crystal; symmetry; case; theory; volume per atom [A^3/atom]; experiment
trigonal RbAu3Te2 (rubidium gold telluride); No. 164; -; PET-OMat-S (machine-learned potential); 37; -
Pb5SeTe4; C2/m; +1% biaxial strain in the (010) plane; HSE06; 34; -
tetragonal intermetallic Cd3Pd; No. 139; -; rSCAN; 18; -
hexagonal ZnBaOTe; No. 186; -; MACE-MPA-0+D3(BJ) (machine-learned potential); 25; -
cubic intermetallic Co2RuSn; No. 225; -; r2SCAN+rVV10; 14; -
SrNb2O6; Pbam; -; PBEsol; 13; SrNb2O6 (P21/c): volume = 13.18 Å³/atom (diffraction)
rhombohedral Sc2CdO4 (scandium cadmium oxide); No. 160; -; PBEsol; 13; -
orthorhombic VP (vanadium phosphide); No. 63; -; r2SCAN+rVV10; 13; VP (P63/mmc): volume = 13.62 Å³/atom (diffraction)
alpha-PbO; No. 129; +0.8% uniaxial strain along [100]; r2SCAN+rVV10; 20; unstrained PbO (P4/nmm): volume = 19.83 Å³/atom (295 K, diffraction)
orthorhombic In3GaSb3As; No. 25; -; optB88-vdW; 34; -
double perovskite InAgCs2F6; -; -; HSE06; 19; -
tetragonal intermetallic MoIr; No. 123; -; LDA; 14; MoIr (Pmma): volume = 14.64 Å³/atom (diffraction)
Si4C3Ge; Pmm2; at 3 GPa; PBEsol; 12; -
Cs2K2ZnP2; R-3m; +1.5% biaxial strain in the (11-20) plane; PBEsol; 38; -
cubic In3GaSb4 (indium gallium antimonide); No. 215; -; LDA; 32; -
monoclinic Al2ZnSeS3; No. 8; -; LDA; 20; -